Calculated properties

When orthorhombic FeNbO2F2 (Imma, no. 74) is calculated with r2SCAN, the net moment is 0.66 μB per atom. When Fe0.3333Co0.3333Ni0.3333 (alloy, Fm-3m) is measured, the saturation moment per atom is 1.7 μB (5 K, SQUID magnetometry). We ran PBEsol on FeCoNi (I4mm) and found that its net moment is 1.57 μB per atom. When wüstite (ferrous oxide) (initial structure: rock salt) is calculated with BLYP, the net moment is 2.00 μB per atom. We ran PBE on tetragonal Mn2CuAuIn8 (P422, no. 89) and found that its net moment is 0.02 μB per atom. We ran PBE+U on orthorhombic EuFe6In6 (Immm, no. 71) and found that its net moment is 0.41 μB per atom. We ran HSE03 on tetragonal Cr3NaN (P-4m2, no. 115) and found that its net moment is 0.00 μB per atom. When CoAl3 (R-3m) is calculated with AM05, the net moment is 0.09 μB per atom. We ran PBEsol on cubic potassium hexachloromolybdate(IV) (Fm-3m, no. 225) (under biaxial strain of +1.5% in the (111) plane) and found that its net moment is 0.22 μB per atom. We ran r2SCAN on orthorhombic Rb2MnO3 (Cmce, no. 64) and found that its net moment is 0.50 μB per atom. Measurements on unstrained EuAl2Si2 (P-3m1) find a saturation moment per atom of 1.4 μB (single crystal, in a saturating field, 2 K, SQUID magnetisation). We ran WC on EuAl2Si2 (P-3m1) (+1.5% uniaxial strain along [0001]) and found that its net moment is 1.37 μB per atom. When monoclinic FeNiB (Cm, no. 8) is calculated with PBEsol, the net moment is 0.71 μB per atom. When NbMo2ReS8 (P3m1) is calculated with HSE06 (remark: doubtful: the k-mesh, or the interpolation on it, may be too coarse), the net moment is 0.12 μB per atom. We ran AM05 on Mn6ZnGeC2 (P4/mmm) and found that its net moment is 0.76 μB per atom. We ran PBE on cubic MnFePd6 (Fm-3m, no. 225) and found that its net moment is 1.12 μB per atom. We ran rSCAN on trigonal Hf3ReS4Se4 (P3m1, no. 156) (4 GPa) and found that its net moment is 0.03 μB per atom. When orthorhombic Sr2FeF6 (Cmce, no. 64) is calculated with r2SCAN, the net moment is 0.45 μB per atom.